formula, space group, system, method, remark, result, lab value
NiSi, "Pm3̄m, No. 221", on the lattice of NiAl, DFT-PBE, -, magnetic moment 0.00 μB per atom, -
Cs3As, Fm-3m, at 2 GPa, DFT (LDA), -, a 8.223 angstrom; calculated density 5.659 g/cc; average nearest-neighbor distance 3.561 angstrom; avg. NN distance at the As site (8 neighbors) 3.561 angstrom, -
h-BN, -, -2% biaxial strain in the (0001) plane, non-SCC DFTB+LJ (tight binding), doubtful, orientationally averaged effective hole mass (harmonic average) 0.876 m_0, -
KInH2O2, Pm, -, SevenNet-l3i5 (machine-learned potential), doubtful: it relaxed to a cell whose proportions differ from the given one's by over 8%, average volume per atom 14.6 Å^3/atom, -
PbSiGe₂, "P4̄m2, No. 115", +0.5% biaxial strain in the (001) plane, PET-MAD-S 1.6 (machine-learned potential), -, average volume per atom 26.4 Å^3/atom, -
SnGe₂SiO₈, "Pm, No. 6", -3% uniaxial strain along [010], DFT-PBEsol, -, a 4.482 angstrom; lattice constant b 2.835 angstrom; c-axis lattice parameter 9.055 angstrom; calculated density 6.062 g/cc; average nearest-neighbor distance 1.856 angstrom; shortest Si nearest-neighbour distance 1.788 angstrom, -
PbZrO₃, "Pm3̄m, No. 221", on the lattice of PbTiO3, HSEsol, -, calculated minimum direct energy gap 3.348 eV, -
TiVO4, I-4m2, +3.6% uniaxial strain along [001], DFT-PBE, -, DOS within ~0.2 eV of E_F 0.569 states/eV per atom; near-E_F spin polarization 97.69 %; maximum spin magnetic moment on a single atom 0.799 μB; elastic strain energy 4.127 meV per atom; uniaxial stress (tension positive) 3.047 GPa, -
ScAlB₂N₄, "P3m1, No. 156", -, DFT (LDA), doubtful: it includes the strain energy of another functional's geometry, formation energy per atom -0.94 eV atom⁻¹, -
full-Heusler Ni₂VSn, -, -, DFT-PBEsol, -, formation energy per atom -0.14 eV atom⁻¹, -
orthorhombic tridymite (SiO₂), "C222₁, No. 20", "+1.6% uniaxial strain along [100], other dimensions held", non-SCC DFTB (tight binding), without LO-TO splitting, highest Γ-point phonon frequency 1245 1/cm, "unstrained SiO2 (rutile (stishovite), P42/mnm): highest zone-centre phonon 967 cm⁻¹ (Raman scattering)"
W₂MoO₉, "Cmmm, No. 65", +1.2% biaxial strain in the (001) plane, HSE06@PBE, -, calculated minimum direct energy gap 2.510 eV, -
Li₃Cu₅O₄, "C2, No. 5", -, MACE-MPA-0 (machine-learned potential), -, average volume per atom 12.9 Å^3/atom, -
MgAg2In, Fm-3m, -, DFT-PBEsol, -, "DOS within ~0.2 eV of E_F 0.202 states/eV per atom; average Fermi velocity 14.38 10⁵ m/s; intraband plasma frequency ω_p (isotropic average) 7.640 eV; bulk resistivity × MFP, directional mean 11.87 10⁻¹⁶ Ω m²", -
ZrTe₅, -, "isolated sheet, +0.8% biaxial strain in its plane", DFT-PBEsol, doubtful, vacuum work function 4.44 eV, -
Al2AsSb, R3m, +1.6% biaxial strain in the (0001) plane, PBE+D3, -, orientationally averaged effective hole mass (harmonic average) 0.177 m_0; half-trace of the in-plane stress tensor (compression negative) 1.950 GPa, -